Calculated properties

With AM05, we obtain for AgCuBi2O2Se2 (P-4m2) (remark: doubtful: it includes the strain energy of another functional's geometry) a ΔHf of -0.61 eV/atom.

With rSCAN, we obtain for InAl4Sb4As (I-4) a me* of 0.30 m_0.

In experiments on C8H7BrO2Ru (P-1), the volume is 12.71 Å³/atom (298 K, diffraction). With r²SCAN+D3(BJ), we obtain for C8H7BrO2Ru (P-1) a volume of 11.8 Å³ per atom.

With GGA-PBEsol, we obtain for MgZnSiAl2 (I4mm) (+3% uniaxial strain along [110], other dimensions held) a near-Fermi-level density of states (DOS, window half-width ≈ 0.2 eV) of 0.333 states/eV per atom, an energy difference ΔE with respect to the unstrained lattice of 4.803 meV atom⁻¹ and a σ_uniaxial (tensile > 0) of 2.932 GPa.

Calculations on Mn3MoO6 (R-3) with MACE-MPA-0 (machine-learned potential) (remark: without LO-TO splitting) yield an ω_max(Γ) of 718 1/cm.

Calculations on Mg3Cd2HgSe6 (P3m1) (at 8 GPa) with GGA-PBEsol yield a hole effective mass mh* harmonically averaged over directions of 0.335 m_0.

With r²SCAN, we obtain for MgTaCo4Ga2 (P4/mmm) a volume of 12.5 Å³ per atom.

With rVV10, we obtain for TiZrSe2Te2 (C2/m) a density of 5.623 g/cm^3, a mean nearest-neighbour distance of 2.700 Å, a length of lattice vector a of 14.46 Å, a lattice parameter b of 3.803 Å, a cell parameter along the c axis of 6.603 Å and a cell angle beta (conventional cell) of 116.0 °.

With GGA-PBEsol, we obtain for MgCu5S3Te3 (P3m1) a near-Fermi-level density of states (DOS, window half-width ≈ 0.4 eV) of 0.651 states/eV per atom.

With HSE, we obtain for Ba2LaTaO6 (C2/m) (+1% uniaxial strain along [100]) a calculated smallest direct gap of 5.160 eV.

Calculations on TlCdSbBr6 (P312) with GGA-PBEsol yield a compression modulus of 16 GPa.

With BEEF-vdW, we obtain for Cu9In2Ge (P4/mmm) (-1% biaxial strain in the (110) plane) a near-Fermi-level density of states (DOS, window half-width ≈ 0.4 eV) of 0.322 states/eV per atom, an energy difference ΔE with respect to the unstrained lattice of 1.791 meV atom⁻¹ and an avg. in-plane stress (+ = tension) of -1.821 GPa.

Calculations on VSi4C5 (R3m) with MACE-MPA-0 (machine-learned potential) yield a ΔHf of -0.18 eV/atom.

With r²SCAN, we obtain for Ag5Au7Sb4O16 (P2) a mean first-shell distance at the Au site of 2.600 Å.

With SevenNet-l3i5 (machine-learned potential), we obtain for BaPbRhGe2 (I4mm) a softest optical mode frequency at q = 0 (negative if unstable) of 43.15 1/cm.

With r²SCAN, we obtain for zinc-blende ZnPo a VRH shear modulus G of 19.79 GPa, an isotropic Young's modulus in the Voigt–Reuss–Hill (VRH) scheme of 51.35 GPa, an elastic constant C11 of 59.26 GPa, an elastic constant C12 of 33.77 GPa, an elastic constant C44 of 26.58 GPa and a Poisson's ratio νH in the Hill approximation of 0.297.

Calculations on Pb2HgS2I2 (C2/m) with rev-vdW-DF2 yield a ΔHf of -0.64 eV/atom.

With GGA-PBEsol, we obtain for Fe8Mn3Pt2Ni3 (Amm2) (remark: doubtful) a near-Fermi-level density of states (DOS, window half-width ≈ 0.4 eV) of 1.151 states/eV per atom, a spin polarization ratio near the Fermi energy of -6.99 % and a maximum atom-resolved spin moment of 2.731 μB.

With r²SCAN, we obtain for Fe7Si (I4/mmm) (remark: doubtful; without LO-TO splitting) an ω_max(Γ) of 349 1/cm.

Calculations on Co2NiCu (P21/m) (+1.5% uniaxial strain along [100]) with HSE yield a calculated Eg of 0.00 eV.

Calculations on IrCo4Al5 (P4/mmm) with r²SCAN yield a compression modulus of 208 GPa.

As measured, Ca2MnO4 (I4/mmm) has an ordered moment of 2 μB (tetragonal, for Mn, 4.2 K). Calculations on Ca2MnO4 (I4/mmm) with HSE (remark: not the ground state) yield a maximum atom-resolved spin moment of 2.619 μB.

With AM05, we obtain for A15 V3Au (Pm-3n) a ΔHf of -0.08 eV/atom.

With GGA-PBEsol, we obtain for AuHg2GaS4 (I-42m) a density of 7.089 g/cm^3, a mean nearest-neighbour distance of 2.398 Å, a length of lattice vector a of 5.731 Å, a cell parameter along the c axis of 11.36 Å and an average distance from the Au site to its 4 nearest neighbors of 2.489 Å.

With PET-MAD-S 1.6+D3(BJ) (machine-learned potential), we obtain for C3H9ClSn (P21/m) (at 4 GPa) a volume of 9.0 Å³ per atom.

Calculations on Ta4InSnC2 (P-6m2) with GAM yield a volume of 15.4 Å³ per atom.

Calculations on rutile TaO2 (P42/mnm) (+2.25% uniaxial strain along [100]) with WC yield a near-Fermi-level density of states (DOS, window half-width ≈ 0.2 eV) of 0.379 states/eV per atom.

With TASK, we obtain for Al6Se5S (P3m1) (at 1 GPa) a hole effective mass mh* harmonically averaged over directions of 0.596 m_0.

Calculations on Ag5Au2 (I4/mmm) with rMS-RPBEl yield a near-Fermi-level density of states (DOS, window half-width ≈ 0.2 eV) of 0.286 states/eV per atom.

Calculations on Cu2Zn2SSe3 (Cmmm) with r²SCAN yield a volume of 17.1 Å³ per atom.

Calculations on CrFeIr2 (Pmmm) with LDA (remark: doubtful) yield a near-Fermi-level density of states (DOS, window half-width ≈ 0.2 eV) of 1.128 states/eV per atom, an average band velocity magnitude at EF of 2.851 10⁵ m/s, a spin polarization ratio near the Fermi energy of -17.33 % and a maximum atom-resolved spin moment of 2.500 μB.

Calculations on CuMn2IO6 (R3) with r²SCAN yield a volume of 11.5 Å³ per atom.